With PET-OMAD-S (machine-learned potential), we obtain for NiIrRu2Si8 (R3m, No. 160) a volume of 14.4 Å³/atom.

When unstrained IrTe2 (C2) is measured, the volume is 23.77 Å³/atom (100 K, diffraction). Calculations on pyrite IrTe2 (+3% uniaxial strain along [111]) with PET-MAD-S 1.6 (machine-learned potential) yield a volume of 23.5 Å³/atom.

Calculations on HgAg2Ni (C2/m, No. 12) (-1.6% biaxial strain in the (100) plane) with MACE-MPA-0 (machine-learned potential) yield a volume of 17.0 Å³/atom.

Calculations on SbTaBi2F2 (P-6m2, No. 187) with optB88-vdW yield a volume of 20.9 Å³/atom.

With PBE+D3(BJ), we obtain for Ga2In2SSe3 (P3m1, No. 156) a volume of 26.0 Å³/atom.

With DFT (PBE), we obtain for Ti2LaNaSe6 (P4/mmm, No. 123) a volume of 25.1 Å³/atom.

In the lab, Ga2La (P6/mmm) shows a volume of 23.72 Å³/atom (293 K, diffraction). With PET-OMat-S (machine-learned potential), we obtain for Ga2La (P6/mmm, No. 191) a volume of 24.1 Å³/atom.

Calculations on TaW3S2Se6 (Pm, No. 6) with PBE+D3(BJ) yield a volume of 19.6 Å³/atom.

Calculations on Cs4HfTiCl12 (R-3m) with PET-OMat-S (machine-learned potential) yield a volume of 33.7 Å³/atom.

Calculations on Mo3Hf3C2N4 (P-3m1, No. 164) (at 5 GPa) with DFT (PBEsol) yield a volume of 11.0 Å³/atom.

In experiments on MoN (P63mc), the volume is 10.01 Å³/atom (diffraction). Calculations on MoN (P6_3/mmc, No. 194) with AM05 yield a volume of 9.8 Å³/atom.

With MACE-MPA-0 (machine-learned potential), we obtain for NiPdSi (P3m1, No. 156) a volume of 13.5 Å³/atom.

In the lab, NiZr2 (I4/mcm) at ambient pressure shows a volume of 18.47 Å³/atom (diffraction). With EAM (force field), we obtain for NiZr2 (I4/mcm, No. 140) (at 6 GPa) a volume of 17.0 Å³/atom.

Experiment gives GaCuO2 (R-3m) a volume of 11.32 Å³/atom (diffraction). With WC, we obtain for delafossite GaCuO2 a volume of 11.0 Å³/atom.

With PET-OMat-S (machine-learned potential), we obtain for V3Mn3Sn2 (P-6m2) (+1.6% biaxial strain in the (0001) plane) a volume of 14.9 Å³/atom.

With optB88-vdW, we obtain for CrWTaC (P-3m1, No. 164) a volume of 13.2 Å³/atom.

With MACE-MPA-0 (machine-learned potential), we obtain for SnPbLa2Se6 (I4/m, No. 87) a volume of 29.4 Å³/atom.

With DFT-LDA, we obtain for CdBa2TeS6 (I4/m, No. 87) (at 3 GPa) a volume of 24.2 Å³/atom.

With DFT (PBE), we obtain for AlW2Ti2C3 (P3m1, No. 156) (+0.5% biaxial strain in the (0001) plane) a volume of 12.1 Å³/atom.

With MACE-MPA-0 (machine-learned potential), we obtain for TiZrN2 (P4/mmm, No. 123) (-2.4% biaxial strain in the (001) plane) a volume of 10.8 Å³/atom.

When YAlO3 (P63/mmc) at ambient pressure is measured, the volume is 12.34 Å³/atom (diffraction). Calculations on YAlO3 (P3m1, No. 156) (at 2 GPa) with DFT (PBEsol) yield a volume of 11.5 Å³/atom.

Measurements on Pt5La (P6/mmm) find a volume of 18.42 Å³/atom (diffraction). Calculations on Pt5La (P6/mmm, No. 191) with LAK yield a volume of 19.5 Å³/atom.

With DFT (PBE), we obtain for In6GaAlN8 (Pm) (-0.5% biaxial strain in the (001) plane) a volume of 14.7 Å³/atom.

With GFN1-xTB (tight binding), we obtain for TiPt2Se6 (P-3m1) a volume of 18.7 Å³/atom.